Calculated properties

| crystal | space group | system | method | remark | volume per atom [Å3/atom] | observed |
|---|---|---|---|---|---|---|
| cubic Hf2MoPt | No. 225 | - | WC | - | 17.6 | - |
| Mg4AsPN6 | Cm | - | optPBE-vdW | - | 11.7 | - |
| Nb4VN5 | Amm2 | - | MACE-MPA-0 (machine-learned potential) | - | 10.6 | - |
| Zr2O | P-31m | - | r2SCAN+D3(BJ) | - | 15.7 | - |
| tetragonal TiWGe | No. 129 | - | r2SCAN meta-GGA | - | 15.3 | - |
| BeZnTe2 | I-42d | - | DFT (PBEsol) | - | 24.8 | - |
| orthorhombic Ba2Cd3AgGe4 | No. 21 | - | r2SCAN+SOC | - | 24.5 | - |
| rhombohedral VRuCoSi3 | No. 160 | - | TM | - | 13.9 | - |
| La6LuScO2 | Fm-3m | +1% biaxial strain in the (001) plane | DFT (PBEsol) | - | 26.1 | - |
| Ga2Y2BN5 | Imm2 | - | MACE-MPA-0 (machine-learned potential) | - | 12.7 | - |
| tetragonal RuAl2 | No. 139 | - | DFT-LDA | - | 13.4 | - |
| rhombohedral Cd6ZnTe7 | No. 160 | - | DFT (PBEsol) | - | 33.3 | - |
| tetragonal Zr4LiZn3 | No. 123 | - | r2SCAN meta-GGA | - | 18.5 | - |
| monoclinic InGa2Al3As4Sb2 | No. 8 | uniaxial strain ∥ [100]: -3% | HISS | - | 25.0 | - |
| monoclinic C2H6Zn | No. 14 | - | rVV10 | doubtful: two programs disagree under rVV10 | 9.7 | - |
| tetragonal CdNbPt2 | No. 123 | - | r2SCAN+rVV10 | - | 16.4 | - |
| tetragonal HfTiAu2 | No. 99 | at 2.5 GPa | PET-OMat-S (machine-learned potential) | - | 18.0 | - |
| tetragonal ZrNi2Si2 | No. 139 | - | DFT-LDA | - | 13.2 | volume = 13.61 Å³/atom (diffraction) |
| YSc2InN4 | I-4m2 | -1.6% biaxial strain in the (001) plane | DFT (PBEsol) | - | 12.1 | - |
| tetragonal Ta2W2Co | No. 139 | - | DFT (PBEsol) | not the ground state | 15.4 | - |
| cubic NbRu2Al | No. 225 | uniaxial strain ∥ [001]: +1.6% | SevenNet-0 (machine-learned potential) | - | 15.0 | unstrained NbRu2Al (Fm-3m): volume = 14.43 Å³/atom (diffraction) |
| ScZnAlO4 | R3m | - | r2SCAN meta-GGA | - | 10.8 | - |
| TaAu | Pmmn | - | MS-PBEl | - | 17.2 | - |
| trigonal RbMoSeO6 | No. 149 | uniaxial strain ∥ [11-20]: +1% | PET-OMat-S (machine-learned potential) | - | 16.5 | - |